Computed values

At the DFT-PBEsol level, Li3Sb in Fm-3m (-0.8% biaxial strain in the (001) plane) (remark: without LO-TO splitting) shows a highest Γ-point phonon frequency of 347 cm⁻¹.
At the PET-OMAD-S (machine-learned potential) level, wolframite-type ScTaO₄ in P2/c shows a B0 of 176 GPa.
According to MS2, ScYAl2N4 in P4mm (remark: doubtful) has an electron effective mass of 0.26 m0.
According to DFT (LDA), CsRb₂I₃ in P3̄m1 has a B0 of 18 GPa.
At the DFT (LDA) level, RuTi₂C₂N in P3̄m1 (in the unit cell of HfTi₂C₂N) shows an average DOS within approximately ±0.2 eV of the Fermi level of 0.781 states/eV per atom.
At the DFT-HSE06 level, cassiterite (SnO₂) (Pnnm starting model) shows a computed bandgap of 2.73 eV. Experiment gives SnO2 (P42/mnm) a band gap of 3.6 eV (300 K, optical).
According to DFT-PBEsol, TaN in P6̄2m (at 3 gigapascals) has a resistivity ρ at 300 K of 10.3 uOhm cm. In experiments on TaN (ε, P-62m) at ambient pressure, the resistivity is 128 μΩ cm.
At the PBEsol on HSE06 bands + spin-orbit coupling level, rock-salt CaTe in Fm3̄m shows a one-third of the trace of the electron mobility tensor at 300 K of 93.28 cm²/(V s) and an orientation-averaged mobility of holes at 300 K of 77.38 cm²/(V s).
At the PET-MAD-S 1.6 (machine-learned potential) level, Ruddlesden-Popper Sr₂TiO₄ in I4/mmm (-0.5% [001] uniaxial strain) shows an average lattice thermal conductivity at 300 K of 5.952 W/(m·K), an in-plane (⊥ c) lattice thermal conductivity at 300 K of 6.726 W/(m·K), a κL along the c axis at 300 K of 4.402 W/(m·K) and an average lattice thermal conductivity of the isotopically pure crystal at 300 K of 5.971 W/(m·K). Experiment gives Sr2TiO4 (I4/mmm) a thermal conductivity of 2.9 W/(m K) (film, 200 nm, along c, 295 K, time-domain thermoreflectance).
According to GFN1-xTB (tight binding), TiS in P4/nmm (in the unit cell of ZrS) (remark: doubtful) has a computed bandgap of 0.00 eV.
According to MACE-MPA-0+D3(BJ) (machine-learned potential), antifluorite Na₂S ((001) biaxial strain, ε = +2%) has an E_strained − E_unstrained of 3.887 meV/atom and an average of the two in-plane principal stresses (tension taken as positive) of 1.355 GPa.
According to DFT-PBEsol, B₄AsN₃ in P4̄3m has a ρ_calc of 4.329 g/cc, a mean NN distance of 1.687 Å, a length of lattice vector a of 3.946 Å, an average bond length from N to its 4 closest atoms of 1.660 Å and an average bond length from As to its 4 closest atoms of 1.876 Å.
According to DFT-PBEsol, antifluorite Rb2Se in Fm-3m (+0.75% biaxial strain in the (001) plane) has a longitudinal sound speed in the polycrystalline material of 2.723 km s⁻¹, a S-wave velocity of the polycrystalline material of 1.463 km s⁻¹ and a ΘD (elastic) of 139.7 K.
According to PET-OMAD-S (machine-learned potential), CSi₃ in Fmm2 has a mean atomic volume of 15.3 Å3/atom.
According to PET-OMat-S (machine-learned potential), NiRuAl₂ in P4/mmm has a Voigt–Reuss–Hill shear modulus of 96.66 GPa, an E_VRH of 243.9 GPa, a C11 of 265.6 GPa, a C12 of 124.4 GPa, a C13 of 114.4 GPa and a C33 of 296.9 GPa.
According to DFT-PBE, ordered Mg₀.₅Zn₀.₅Se in P3m1 ((0001) biaxial strain, ε = -0.5%) has a directional harmonic mean hole mass ⟨1/mh*⟩⁻¹ of 0.346 m0.
According to DFT-PBE, NiGa₂ in P3̄m1 (in the unit cell of NiAl₂) has an average DOS within approximately ±0.2 eV of the Fermi level of 0.419 states/eV per atom.
According to DFT-PBEsol, α-Ta has a resistivity ρ at 300 K of 12.5 uOhm cm. In experiments on Ta (Im-3m), the resistivity is 12.45 μΩ cm (293 K).
At the DFT-PBEsol level, TaNbP2 in P-6m2 shows a ρ_calc of 8.976 g/cc, a mean NN distance of 2.521 Å, a length of lattice vector a of 3.287 Å, a lattice constant c of 6.638 Å and an average nearest-neighbor distance at the 6-coordinate P site of 2.521 Å.
At the DFT (LDA) level, BN in P6₃/mmc shows a mean atomic volume of 5.3 Å3/atom. As measured, BN (F-43m) has a volume of 5.91 Å³/atom (diffraction).
At the DFT-PBEsol level, B3 ZnO ((001) biaxial strain, ε = -1%) shows a mean atomic volume of 11.7 Å3/atom. In experiments on unstrained ZnO (P63mc), the volume is 11.90 Å³/atom (293 K, diffraction).
According to DFT-PBEsol, stishovite (SiO₂) in P4₂/mnm (at 2.5 gigapascals) has a mean atomic volume of 7.8 Å3/atom. Measurements on SiO2 (P42/mnm) at ambient pressure find a volume of 7.77 Å³/atom (diffraction).
According to DFT-PBEsol, ordered In₀.₅Al₀.₅N in P3m1 ((0001) biaxial strain, ε = +1.6%) has a lattice strain Δd/d0 of the (0001) planes of -0.938 %.
At the DFT-r2SCAN level, CsCl-type ZrRu ((001) biaxial strain, ε = +1.5%) shows an average DOS within approximately ±0.2 eV of the Fermi level of 0.261 states/eV per atom, a direction-averaged Drude plasma frequency of 4.640 eV, an intraband plasma frequency ωp (E ∥ ab) of 4.620 eV, an intraband plasma energy for polarisation parallel to the c axis of 4.680 eV, a directionally averaged resistivity–mean free path product of 18.06 10⁻¹⁶ Ω m² and a product of resistivity and electron mean free path in the ab plane of 18.09 10⁻¹⁶ Ω m².
At the PET-OMAD-S (machine-learned potential) level, LaPd in Cmcm (remark: doubtful: it relaxed to a cell whose proportions differ from the given one's by over 8%) shows a ΔHf of -0.86 eV atom⁻¹. In the lab, it shows a formation enthalpy of -0.79 eV/atom (298 K, high temperature calorimetry).
According to DFT-PBEsol, NbP in I41md has a B0 of 203 GPa. As measured, it has a bulk modulus of 207 GPa (synchrotron XRD in a diamond anvil cell).
At the DFT (LDA) level, Heusler YAu2In in Fm-3m shows an average DOS within approximately ±0.2 eV of the Fermi level of 0.399 states/eV per atom and a mean carrier speed at the Fermi energy of 8.443 10⁵ m/s.
According to DFT-PBEsol, face-centered cubic Li has a C44 of 11.38 GPa and a Poisson's ratio (Voigt–Reuss–Hill average) of 0.317. In the lab, Li (bcc, Im-3m) shows a Poisson's ratio of 0.36 (298 K).
At the DFT-PBEsol level, B2 YTl (remark: without LO-TO splitting) shows a highest Γ-point phonon frequency of 102 cm⁻¹.
According to DFT-PBEsol, ZrSiC2 in R3m (+2.25% uniaxial strain along [0001], other dimensions held) has a directional harmonic mean hole mass ⟨1/mh*⟩⁻¹ of 0.764 m0, an E_strained − E_unstrained of 7.132 meV/atom and a longitudinal stress in uniaxial tension (+) or compression (−) of 7.740 GPa.
At the HSE06@PBE level, KZnAs in P63/mmc (+1.5% uniaxial strain along [0001], other dimensions held) shows a computed bandgap of 1.16 eV.
According to PET-OMat-S (machine-learned potential), W2NiB2 in Immm has a ΔHf of -0.43 eV atom⁻¹.